Computed values

formula, space group, system, functional, remark, result, experiment
GeSi3O8, #12, -1% biaxial strain in the (100) plane, HSE06@PBE, -, computed band gap 6.13 eV, -
stishovite (silicon(IV) oxide), -, -, DFT (r2SCAN), -, lowest zone-center optical phonon frequency (negative if imaginary) 232.4 1/cm; mean clamped-ion dielectric constant 3.258; static refractive index n(0) averaged over directions 1.805; birefringence (ne − no) 0.047, "refractive index = 1.799 (stishovite, at 589 nm, single value), size of the birefringence = 0.027 (stishovite, at 589 nm); SiO2 (phase not stated): electronic permittivity = 2.3 (square of refractive index)"
Cu4NH, #215, -2.4% biaxial strain in the (001) plane, PET-OMat-S (machine-learned potential), without LO-TO splitting, ω_max(Γ) 1254 1/cm, -
AgBC, #194, -, BLYP, doubtful: it relaxed to a cell whose proportions differ from the given one's by over 8%, computed band gap 0.00 eV, -
Cr4Ir7Sn6, Im-3m, -, DFT-PBE, -, a 8.465 Å, -
wurtzite GaN, P63mc, +2% biaxial strain in the (0001) plane, DFT-PBEsol, -, a 3.246 Å; c lattice constant 5.134 Å; ρ 5.937 g/cm³; average nearest-neighbor distance 1.958 Å; d_min(Ga–first shell) 1.958 Å; maximum distance from Ga to its first-shell neighbors 1.970 Å, "unstrained GaN (hexagonal, P63mc): a = 3.19, c = 5.19 Å; unstrained GaN (wurtzite, P63mc): density = 6.1 g/cm³ (300 K)"
KCdSb, #129, -2% biaxial strain in the (001) plane, DFT (r2SCAN), -, volume 31.4 Å3/atom, -
WSeTe, #160, -, HSE06@PBE, -, computed band gap 1.12 eV, -
Mn6InSn, #187, -, DFT (LDA), not the ground state, magnetization M 1.09 μB/atom, -
CaH4ZnO4, -, 2D sheet, DFT (r2SCAN), -, computed minimum direct band gap 3.591 eV, -
ScPb2NbO6, #38, -, DFT (LDA), -, computed minimum direct band gap 2.786 eV, "ScPb2NbO6 (alloy, Pm-3m): band gap = 3.2 eV (optical absorption edge)"
GdInGa2O6, Cm, -, MACE-MPA-0 (machine-learned potential), -, K0 110 GPa, -
CuAu-ordered InGaSb2, P-4m2, -, DFT-PBE, without LO-TO splitting, ω_max(Γ) 190 1/cm, -
W2O3Te3, #35, -, DFT-PBEsol, -, volume 29.4 Å3/atom, -
NbZr2GeO8, Pmm2, -, DFT-PBEsol, -, volume 10.8 Å3/atom, -
gamma-lithium aluminium oxide, -, +0.5% biaxial strain in the (001) plane, DFT-PBEsol, -, directional harmonic mean hole mass ⟨1/mh*⟩⁻¹ 2.551 m0; E(ε) − E(0) 0.146 meV per atom; half-trace of the in-plane stress tensor (compression negative) 0.755 GPa, -
Co2Ni3Si10, #139, -2.25% biaxial strain in the (001) plane, SevenNet-0 (machine-learned potential), -, volume 13.1 Å3/atom, -
HfZr3O8, #115, -, DFT (r2SCAN), -, formation energy per atom -3.73 eV atom⁻¹, -
MgZnO2, #166, +3% uniaxial strain along [0001], MACE-MPA-0 (machine-learned potential), -, volume 10.1 Å3/atom, -
strontium digallide, #191, -, DFT-PBEsol, -, a 4.291 Å; c lattice constant 4.712 Å; ρ 5.018 g/cm³; average nearest-neighbor distance 2.791 Å, a = 4.345 Å (AlB2 type)
HfZrO4, Cmmm, -1.5% biaxial strain in the (001) plane, DFT-PBEsol, -, a 6.725 Å; b 6.739 Å; c lattice constant 3.253 Å; ρ 7.517 g/cm³; average nearest-neighbor distance 2.061 Å; d_min(Hf–first shell) 2.048 Å, -
CuSnO2, #99, -2.4% biaxial strain in the (001) plane, PBE+D3(BJ), doubtful, c lattice constant 4.409 Å; ρ 5.774 g/cm³; lattice strain perpendicular to the (001) planes 3.961 %, -
Ga3AlN4, #6, +1.2% uniaxial strain along [010], GFN1-xTB (tight binding), -, volume 12.9 Å3/atom, -
Mn2GaAl2Pb, P4mm, on the lattice of Mn2GaAl2Ge, DFT-PBE, -, magnetization M 0.64 μB/atom, -
19H-SiC, P3m1, +3% biaxial strain in the (0001) plane, PBE+D4, -, computed band gap 1.80 eV, "unstrained SiC (phase not stated): band gap = 2.3 eV (298 K, one of two polymorphs)"
YInGa2O6, #146, +2% biaxial strain in the (10-10) plane, SevenNet-0 (machine-learned potential), -, E(ε) − E(0) 6.454 meV per atom; half-trace of the in-plane stress tensor (compression negative) 4.246 GPa, -
GeRuSe4, Cmmm, at 1 GPa, PET-OMAD-S (machine-learned potential), -, volume 21.3 Å3/atom, -
zincblende gallium bismide, -, -, DFT-PBE, -, volume 33.4 Å3/atom, -
B2 NiZn, -, -, DFT-PBE, -, volume 12.1 Å3/atom, volume = 12.30 Å³/atom (diffraction)
Ti2NbN3, #71, -, WC, doubtful: it includes the strain energy of another functional's geometry, formation energy per atom -1.66 eV atom⁻¹, -
erniggliite (Tl2As2SnS6), -, -2.4% biaxial strain in the (0001) plane, DFT-PBE, doubtful, directional harmonic mean hole mass ⟨1/mh*⟩⁻¹ 1.506 m0, -
Pb4Sn2P2O13, #44, -, DFT-PBE, -, directional harmonic mean hole mass ⟨1/mh*⟩⁻¹ 0.866 m0, -